DFT results

crystal  symmetry  case  theory  remark  result  experiment
CSSiSn  -  ultrathin sheet, 180°-twisted bilayer, Sn-on-Sn stacking  DFT-PBEsol  doubtful: the gap is so narrow that the bands may be crossed or inverted  calculated smallest direct gap 0.424 eV  -
HfSTe  -  sheet  DFT (LDA)  -  ionization energy 5.51 eV  -
NbSSe3W  Pmm2  -  DFT-r2SCAN  -  calculated band gap 0.00 eV  -
Cd4SSe2Te  Cm  1/1 superlattice  DFT-PBE  -  volume 24.3 Å³/atom  -
As2Pd  C2/c  -  HSE06@PBE  doubtful: the k-points may have missed a band edge, or a crossing of bands  calculated band gap 0.63 eV  -
rhombohedral MoS2  -  -  PBE+D3(BJ)  -  volume 17.2 Å³/atom  volume 17.73 Å³/atom (diffraction)
S2W  -  ultrathin sheet, bilayer, one layer rotated by 180°, S directly above W  optB88-vdW  -  electron affinity 4.19 eV  -
wurtzite AlP  P63mc  -  DFT-PBE  -  mean electron effective mass 0.33 m_e  -
CoO2  -  ultrathin sheet, two monolayers in the same orientation, oxygen above oxygen  DFT (LDA)  -  net magnetic moment 0.27 μB/atom  -
HfO4W  P2_1  -  DFT-PBE  -  volume 11.1 Å³/atom  -
As2Ga4PSb  Pc  2/2 superlattice  PET-OMat-S (machine-learned potential)  -  formation energy -0.28 eV/atom  -
PtSSe  -  ultrathin sheet  DFT-HSE06  -  calculated smallest direct gap 2.449 eV  -
AuBaBi  P6_3/mmc  -  optB88-vdW  -  volume 33.1 Å³/atom  volume 31.84 Å³/atom (diffraction)
Al2GaGeNi4  P4/mmm  1/1 superlattice  DFT-r2SCAN  -  calculated band gap 0.00 eV  -
CaCdCl2H2O2  P3m1  2/2 superlattice  DFT-r2SCAN  doubtful  hole mass (harmonic mean over directions) 2.630 m_e  -
MgS3Si  -  ultrathin sheet  rev-vdW-DF2  doubtful  work function 5.17 eV  -